SnSiO4 [Cmmm] | LDA | calculated energy gap 2.50 eV
monoclinic ZrTi2N3 [C2/m], -1.2% biaxial strain in the (010) plane | LDA | D(E) averaged from about 0.4 eV below to about 0.4 eV above EF 0.384 states/eV per atom
orthorhombic ordered W0.375Mo0.625 [Cmm2], +3.6% uniaxial strain along [100] | PET-OMat-S (machine-learned potential) | atomic volume 16.2 A^3/atom
MgMnSeTe [Pm] | HSE06 | calculated smallest valence-to-conduction band gap at the same k-point 1.084 eV | maximum atom-resolved spin moment 4.457 Bohr magnetons
monoclinic Ge3Sc2Se3Te3 [C2/m], +1.6% uniaxial strain along [001] | PBE (remark: doubtful: the gap is so narrow that the bands may be inverted) | average electron effective mass 0.61 m₀
Bi2Sb4Se3Te6, free-standing 2D crystal, +1% biaxial strain in its plane | PBE | E_vac − E_CBM 4.61 eV
tetragonal Sc4AlGaN6 [P4/nmm], +0.75% biaxial strain in the (100) plane | PBEsol | lattice constant c 26.33 Å | density 4.676 g/cm^3 | mean nearest-neighbor separation 2.138 Å | minimum distance from Sc to its nearest neighbors 2.119 Å | maximum first-shell bond length around scandium 2.329 Å | strain component in the direction normal to (100) -0.340 %
hexagonal ReSSe [P-6m2] | optB88-vdW | atomic volume 19.7 A^3/atom
Sr3ZrTi2O9 [Cmmm], -1.5% biaxial strain in the (001) plane | rigid-ion Morse (force field) | energy relative to the unstrained structure 6.522 meV per atom | average in-plane stress (tensile positive) -5.597 GPa
hcp palladium [P63/mmc] | r²SCAN | atomic volume 15.0 A^3/atom [expt.: Pd (Fm-3m): volume 14.71 Å³/atom (diffraction)]
L12 PtNi3 | WC | D(E) averaged from about 0.2 eV below to about 0.2 eV above EF 1.647 states/eV per atom | Fermi velocity averaged over the Fermi surface 2.520 10⁵ m/s | spin polarization around the Fermi energy -66.00 % | maximum atom-resolved spin moment 0.739 Bohr magnetons
GeSe, sheet | LDA (remark: without LO-TO splitting) | highest phonon wavenumber at q = 0 (without LO–TO splitting) 237 cm^-1